DFT results

Compound & Space group & System & Theory & Remark & Result & measured \\
\hline
MoSi$_2$ & I4/mmm, no. 139 & freestanding 0.78-nm-thick (001)-oriented thin film, 6 atomic layers thick, terminated on each side by Si 1.29 Å above the next Mo plane before relaxation, ordered top-side Cl adsorption at 9.7×10¹⁴ atoms/cm², [110] transport at 300 K & r2SCAN & not checked against measurements; the adsorbed atoms are so close that they probably repel and overlap; for the clean film: very sensitive to the Fermi level & G$_{bal}$/G$_{bal}$,clean along the same crystal direction 1.57 & - \\
amorphous oxide with a metal composition of In:Ga:Zn = 3:2:1 & - & O atom (neighbours Zn at 2.06 Å (which has 5 O), In at 2.12 Å (4 O), In at 2.19 Å (5 O), In at 2.26 Å (6 O); 2.67 Å from the defect) at an O vacancy (charge +1; the missing O was bonded to 3 In; nearest metals In at 2.1 Å, In at 2.2 Å, In at 2.3 Å, Ga at 3.0 Å and Ga at 3.4 Å) & r2SCAN & a learned potential made the glass; it may ionize in a larger cell; this form is never the stable one in HSE06 & s-orbital spin population in the atom's PAW sphere 0.006 electrons; α minus β p-electron population in the atom's PAW sphere 0.057 electrons & - \\
amorphous indium-gallium oxide (2:1 In:Ga) & - & In atom (bonded to 5 O; to 6 O without the defect; 2.82 Å from the defect) at interstitial H (charge +1; as a hydroxyl; nearest metals Ga at 2.5 Å, Ga at 2.6 Å, Ga at 2.6 Å, In at 2.8 Å and In at 2.9 Å) & HSE06 on r2SCAN geometries & such values missed their lab check, which had only other elements; a learned potential made the glass & ¹¹⁵In NMR quadrupolar coupling parameter C_Q 279 MHz & - \\
thermal ALD of Mo on Mo(110) from Mo(N(CH3)2)4, then chd & - & doses: 10 Pa for 2 s then 100 Pa for 10 s, with 5 s purges, chd: 1,3-cyclohexadiene & a mean-field microkinetic model on r2SCAN+rVV10//rev-vdW-DF2 (worse than guessing on published processes) & this model missed its lab check; the model has no sink for the precursor's carbon, so any that stays limits growth; saturation is unsure, as dense layers rebuild the surface; no growth of Mo, with solid C favoured; that may be false, as this functional puts deposition too far uphill & net growth per cycle of molybdenum at a deposition temperature of 100 °C 0.00 atoms/nm²; net growth per cycle of molybdenum at a deposition temperature of 200 °C 0.00 atoms/nm²; net growth per cycle of molybdenum at a deposition temperature of 300 °C 0.00 atoms/nm²; net growth per cycle of molybdenum at a deposition temperature of 400 °C 0.00 atoms/nm² & - \\
amorphous gallium zinc oxide (Ga:Zn = 1:5 in atomic ratio) with interstitial oxygen & - & mean over sites, Fermi level at the conduction band minimum, against ½O$_2$ & HISS & a learned potential made the glass; not checked against measurements, and a related check on crystals missed & E$_{form}$, charge state 0 0.70 eV; E$_{form}$, charge state -2 -2.36 eV & - \\
polar ZrO$_2$ (Pca2_1, No. 29) with 12.5% La occupancy of the cation positions, the dopants grouped on adjoining sites and 3.12% of the O positions left empty to compensate & - & Zr$_{28}$La$_4$O$_{62}$ supercell, zero stress & r2SCAN+rVV10 & the polar phase is strongly distorted & effective CN of La 6.8; mean bond distance of La to its bonded neighbours 2.405 Å; effective CN of Zr 6.4; mean bond distance of Zr to its bonded neighbours 2.141 Å; effective CN of O 3.2; mean bond distance of O to its bonded neighbours 2.156 Å & - \\
amorphous oxide with a metal composition of In:Ga:Zn = 5:1:6 & - & H atom (neighbours In at 1.84 Å (which has 5 O), Zn at 2.21 Å (4 O); nearest O at 2.63 and 2.67 Å) at interstitial H (charge -1; as H on metal; nearest metals In at 1.8 Å, Zn at 2.2 Å, Zn at 2.5 Å, Zn at 3.2 Å and In at 3.3 Å) & LAK on r2SCAN geometries & such values missed their lab check, which had only other elements; a learned potential made the glass; usually not the lowest form at this charge & ²H quadrupolar coupling constant (C_Q) 0.048 MHz; asymmetry η$_Q$ of the quadrupole coupling tensor 0.16 & - \\
Ir(111) (clean surface) & - & ordered monolayer of the thiol C12H26S (R-SH → RS* + ½ H2, R = dodecyl), coverage 4.49 molecules nm⁻², 2 per surface cell & BEEF-vdW on rev-vdW-DF2 geometries & this kind of calculation missed its lab check; such changes were mostly too negative & work function shift ΔΦ on coating -1.95 eV & - \\
GaN & P6$_3$mc, no. 186 & WZ, (11-22)[11-2-3] shear loading, other σ$_{ij}$ = 0 & r2SCAN & - & shear-induced dilatation at 21% shear strain -0.9 %; shear-induced dilatation at 23.2% shear strain -1.3 %; shear-induced dilatation at 24.5% shear strain -1.6 %; shear-induced dilatation at 26.2% shear strain -2.1 %; shear-induced dilatation at 28% shear strain -3.0 % & - \\
the aqueous cleavage of the Si-Cl bond of SiH(SiH3)2-Cl (a cluster model of silicon after a halogen's etch) by water & - & 3 further explicit waters, in pure water, an alternative to the lowest path found, direct path with no adduct & ωB97M-V/C-PCM//B3LYP-D4 & this method missed its lab check & maximum Gibbs energy rise from the reactants or any minimum to a later transition state at 25 °C 42.0 kJ mol⁻¹ & - \\
H-transfer step from adsorbed CH$_3$CH$_2$NHCH$_3$ to the Ru(0001) surface, CH$_3$CH$_2$NHCH$_3$* → CH$_3$CHNHCH$_3$* + H* & - & - & rev-vdW-DF2 & not checked against measurements & reaction energy for separately adsorbed reactants and products -0.35 eV & - \\
electron-induced dipolar dissociation of gaseous InH$_2$(OH) into InH$_2$⁺ and OH⁻ & - & - & B2GP-PLYP-D3(BJ)//ωB97X-D3(BJ) & not checked against measurements & thermochemical threshold at 0 K 8.84 eV & - \\
single Y atom on freestanding monolayer 1H-MoS$_2$ with one Mo and three adjacent S atoms removed from the upper face & - & adsorbed from above & r2SCAN+rVV10 & this method missed its lab check & z coordinate relative to the sheet's mid-plane 0.75 Å & - \\
a-Al$_2$O$_3$ (7.2 OH/nm²) & - & Mo(CO)6 adsorbed on a full inhibitor layer of 2,2,6,6-tetramethyl-3,5-heptanedione (enol) (bound by Hthd + OH* → C11H19O2* + H2O; 1.8 per nm²), cell footprint 1.11 nm², gas pressure set to 10 Pa & transition-state theory on ωB97M-V//r2SCAN+rVV10 & not checked against measurements; one patch of a glass that a learned potential made; the slab has a lower form; with estimated vibrations & log₁₀ of the equilibrium fractional surface coverage of the undissociated molecule at 250 °C, reactions excluded -8.9 & - \\
a-InGaZnO$_4$ (cooling rate 3 K/ps) & - & O atom (bonded to 3 In at 1.99 to 2.15 Å), quenched structure 8, no defects & LAK on r2SCAN geometries & such values missed their lab check; a learned potential made the glass & ¹⁷O quadrupole coupling C_Q (eQV_zz/h) 4.36 MHz & - \\
SiO$_2$ on Si$_{0.75}$Ge$_{0.25}$(001) coherently strained to Si & - & Si dangling bond (backed by two Si and one Ge, a model of the Pb1 centre) near the interface, 1.0 Å into the Si0.75Ge0.25 from interface 1, total charge 0, reaction: Si-H + H2O → Si-OH + H2 & HSE06 + transition-state theory with a kT/h prefactor & one path at one site in one model; the products have a lower arrangement; not checked against measurements & log10(k$_{reverse}$ [s⁻¹]) at 125 °C, incl. ZPE -5.5; log10(k$_{reverse}$ [s⁻¹]) at 400 °C, incl. ZPE 2.2 & - \\
gaseous RuHCp & - & - & ωB97X-D3(BJ) & - & electric dipole magnitude 2.26 D & - \\
nitrogen substituting for oxygen in amorphous indium zinc oxide with In:Zn = 1:3 & - & O site with initial bond lengths O–Zn 1.93, 1.96, 2.19 Å and O–In 2.17 Å, Fermi level at the CBM, chemical potentials from ½N$_2$ and ½O$_2$ & DD-PBE0 & a learned potential made the glass; not checked against measurements, and a related check on crystals missed; one site in one model & E$_{form}$, charge state +1 5.12 eV; E$_{form}$, charge state -1 3.63 eV & - \\
the gas-phase reaction SrI2 → SrI + I & - & - & ωB97M(2)//PBE0-D3(BJ) & not checked against measurements & bond dissociation enthalpy at 298 K 342.2 kJ mol⁻¹ & - \\
wurtzite-type ZnO containing Sc at 4.17% of cation sites and charge-balancing cation vacancies at 2.08% of cation sites & - & unstressed, disorder represented by a single Zn$_{45}$Sc$_2$O$_{48}$ quasirandom cell & PBEsol & not checked against measurements; functionals disagree widely & square of the thickness-mode electromechanical coupling factor k$_t$ 16.3 % & - \\
SiBr$_3$I surface species on a TaSi$_2$(10-12) slab with silicon termination & - & - & r2SCAN+rVV10//rev-vdW-DF2 & the same calculation in rev-vdW-DF2 missed its lab check & E$_{ad}$ (negative = bound) -0.56 eV; formation energy referenced to gas-phase HBr, SiH$_4$, HI and H$_2$ -3.58 eV & - \\
gaseous SbH & - & name: antimony monohydride & ωB97M-V//ωB97X-D3(BJ) & - & change in cation energy upon geometry optimization from the neutral structure 0.00 eV; E(anion//anion) − E(anion//neutral) 0.00 eV & - \\
monoclinic (P21/c) ZrO2 with Ti on 6.25% of the cation sites & - & clamped to the polar phase's (111) plane at 0% biaxial strain, in its own lowest orientation, one quasi-random Zr30Ti2O64 cell & r2SCAN+rVV10 & not checked against measurements; the monoclinic phase is strongly distorted & shortest pseudocubic lattice parameter 5.074 Å; median of the three pseudocubic lattice parameters 5.175 Å; longest pseudocubic axis 5.398 Å & - \\
Zn-O bond-breaking reaction between HCl and Zn(OH)(H$_2$O)$_2$-OGa(OH)$_2$(H$_2$O) in water (model cluster for oxides of In, Ga, Zn or Sn, including IGZO and ITO) & - & route starting with metal binding of the new group, in 1 M pre-associated etchant with 3 extra explicit solvent waters & ωB97M-V/SMD//B3LYP-D4 & this method missed its lab check; includes the metal's uptake of water; the metal may hold too few waters; forms with a further bridge, which can be much lower, were left out & reactant-complex free energy at 25 °C, referenced to the free reactants -66.9 kJ mol⁻¹; relative Gibbs energy of TS1 (Zn-Cl formation, 25 °C, separated reactants taken as zero) -50.4 kJ mol⁻¹; relative Gibbs energy ΔG of the intermediate (bond uncleaved, incoming non-water group bound to the metal, 25 °C, separated reactants as zero) -81.1 kJ mol⁻¹; free energy of the second transition state (Zn–O bond breaking) relative to the isolated reactants at 25 °C -62.3 kJ mol⁻¹; Gibbs free energy change from the separated reactants to the product complex at 25 °C -75.8 kJ mol⁻¹ & - \\
Mn at the Rh(111)/α-quartz SiO$_2$(0001) coincidence interface with O-terminated SiO$_2$ & - & most compressed Rh site, solute density 1/0.81 nm⁻², coincidence cell 13:4, twist 13.9°, ε(SiO$_2$) = -1.5%, -1.5% & r2SCAN & not checked against measurements; an idealized interface, with no sites tried inside the SiO2 & segregation energy relative to a substitutional site in bulk Rh (negative = favorable segregation) -1.06 eV & - \\
bare W(110) versus amorphous Si3N4 with 4.3 NH2 and 4.3 NH per nm² & - & initial uptake of Mo(CO)6 after the inhibitor 1-hexyne (100 Pa; a full layer wherever it stays), precursor at 10 Pa & transition-state theory on rev-vdW-DF2//r2SCAN+rVV10 (no better than guessing on published processes) & this method missed its lab check on sticking probabilities; first steps on ideal surfaces, not a film's selectivity; one patch of a glass that a learned potential made; the slab has a lower form; this approach missed its lab check on selectivity; uptake on W(110) is rough & base-10 logarithm of the uptake rate on W(110) relative to Si$_3$N$_4$ at 150 °C -46.8; base-10 logarithm of the uptake rate on W(110) relative to Si$_3$N$_4$ at 250 °C -38.3; base-10 logarithm of the uptake rate on W(110) relative to Si$_3$N$_4$ at 350 °C -32.5 & - \\
loss of one H atom from adsorbed CH$_4$ to the surface, forming CH$_3$* and H*, on Si-terminated NbSi$_2$(10-12) & - & - & rev-vdW-DF2 & this method missed its lab check; the surface itself rearranges & activation energy from the adsorbed reactant 1.11 eV; saddle-point energy with respect to the gaseous reactant 0.97 eV & - \\
aqueous equilibrium [Al(H2O)6]³⁺ + C6H5O7³⁻ ⇌ [Al(C6H5O7)(H2O)3] + 3 H2O & - & ligand, in any protonation state: citrate & r2SCAN-D4/SMD//B3LYP-D4 with 12 explicit outer waters & the same calculation in ωB97M-V/SMD missed its lab check; the method's mean absolute error on like measurements is 1.9 log units & log₁₀ K$_{bind}$ (25 °C) 16.4 & - \\
reaction AlCpCl2* → AlCpCl* + Cl* on Al-terminated RuAl(100) & - & - & optB88-vdW//rev-vdW-DF2 & the same calculation in rev-vdW-DF2 missed its lab check; the top lies below the separated reactants or products & activation energy from the adsorbed reactant 0.42 eV; saddle-point energy with respect to the gaseous reactant -2.16 eV & - \\
bare (111) face of copper & - & reaction Mo(NMe2)4 → C8H23MoN4* + H* (by C-H scission; Mo(NMe2)4 = tetrakis(dimethylamido)molybdenum), cell footprint 0.88 nm², gas pressure set to 10 Pa & transition-state theory on rev-vdW-DF2//r2SCAN+rVV10 & this method missed its lab check on sticking probabilities; crowded by its periodic images; with estimated vibrations & Arrhenius activation energy E$_a$ with the adsorbed state as initial state, T = 250 °C 0.59 eV; decadic logarithm of the rate coefficient in s⁻¹ for reaction out of the adsorbed state at 250 °C 8.1; log10 of the back-reaction rate constant in s⁻¹ at 250 °C 10.0; log10 γ (γ = reaction probability per collision) at 250 °C -2.8 & - \\
BaPdAs$_2$ & Cmcm, no. 63 & with b the longest axis and c the shortest & r2SCAN & - & lattice parameter along the a axis 4.724 Å; b-axis lattice constant 17.341 Å; length of lattice vector c 4.613 Å & a = 4.678, b = 17.33, c = 4.574 Å (X-ray diffraction, on the paper's own axes) \\
CHC* on Ni(111) & - & - & optB88-vdW//rev-vdW-DF2 & the same calculation in rev-vdW-DF2 missed its lab check & formation energy referenced to gas-phase CH$_4$ and H$_2$ 2.61 eV & - \\